First-principles data

With PBEsol, we obtain for K3La3S3TeSe2 (Cm) a bulk modulus B of 35 GPa. With HSE06, we obtain for MgPtNiAl (F-43m) an average volume per atom of 14 Å³ per atom. Calculations on Sn3SiO8 (Cmmm) with HISS+SOC yield a calculated electronic band gap of 4.8 eV. Calculations on K2NaBr3 (Immm) with vdW-DF yield a me* of 0.39 m0. With Stillinger-Weber (force field), we obtain for CdHg3Te2Se2 (C2) a bulk modulus B of 47 GPa. With r2SCAN, we obtain for Hf2Si (I4/mcm) (uniaxial [110] strain of +2%, laterally clamped) an average nearest-neighbor distance of 2.738 Å, a shortest Si nearest-neighbour distance of 2.584 Å and a first-shell Si bond distance (max.) of 2.828 Å. With r2SCAN, we obtain for HfAuZn2 (F-43m) a ΔHf of -0.3 eV atom⁻¹. With vdW-DF3-opt1, we obtain for KCdP (P6_3/mmc) (remark: doubtful: the gap is so narrow that the bands may be inverted) a harmonic mean of the directional hole effective masses of 0.068 m0. With rigid-ion Morse (force field), we obtain for rock-salt BaO (Fm-3m) (+4.5% shear, axes [001] and [110]) a strain-induced change in total energy of 2.253 meV/atom and a τ of 0.772 GPa. Calculations on In3P2As (P3m1) with r2SCAN yield a ΔHf of -0.4 eV atom⁻¹. Calculations on Ca2SbI (R-3m) with PET-OMAD-S (machine-learned potential) (remark: without LO-TO splitting) yield a top zone-centre optical mode of 199 cm-1. With HSE06, we obtain for RuRh (P-6m2) a D(E) averaged from about 0.2 eV below to about 0.2 eV above EF of 0.785 states/eV per atom and an average electron speed at the Fermi level of 6.566 10⁵ m/s. With r2SCAN, we obtain for RbLi2SbBr6 (R-3) an average volume per atom of 35 Å³ per atom. With LDA, we obtain for W2RuNi (Pmm2) an average volume per atom of 14 Å³ per atom. Calculations on YCu2Al (R-3m) with PET-MAD-S 1.6 (machine-learned potential) (remark: without LO-TO splitting) yield a top zone-centre optical mode of 313 cm-1. Calculations on K2CaZnF6 (Fm-3m) with HSE06 (remark: without LO-TO splitting) yield a top zone-centre optical mode of 509 cm-1. With r2SCAN, we obtain for ZnCd3P8 (P1) an average volume per atom of 22 Å³ per atom. With HSE06, we obtain for NaNbO2 (R3m) a calculated electronic band gap of 2.3 eV. With r2SCAN+SOC, we obtain for NaTl2InBr4 (P2/m) a calculated electronic band gap of 1.6 eV. Calculations on In2Al2NAs3 (Amm2) with HSE06 yield a ΔHf of -0.3 eV atom⁻¹. In the lab, AgAlO2 (3-layer polytype, R-3m) at ambient pressure shows a band gap of 3.2 eV (powder, diffuse reflectance). With HSE06, we obtain for delafossite AgAlO2 (R-3m) (under an applied pressure of 6 GPa) a calculated electronic band gap of 3.0 eV. When ZnSe0.5Te0.5 (alloy, F-43m) is measured, the band gap is 2.3 eV. Calculations on Zn2SeTe (Pmn2_1) with LDA yield a calculated direct gap Eg,dir of 0.715 eV. In experiments on NiO (NaCl-type, Fm-3m), the Debye temperature is 595 K (T -> 0 K). With r2SCAN, we obtain for NiO (P4_2/mmc) a θD^el of 483.2 K. Calculations on TiNiCuIn (F-43m) with PET-OMat-S (machine-learned potential) yield a vL (polycrystal) of 4.849 km s⁻¹, a transverse elastic wave velocity in the polycrystal of 2.317 km s⁻¹ and a θD^el of 316.7 K.